C2H12Cl4N6Zn (P-1): calculated and measured properties

Volume
- experiment: 12.65 Å³/atom (295 K, diffraction)
- calculated, r²SCAN+rVV10: 11.62 Å³/atom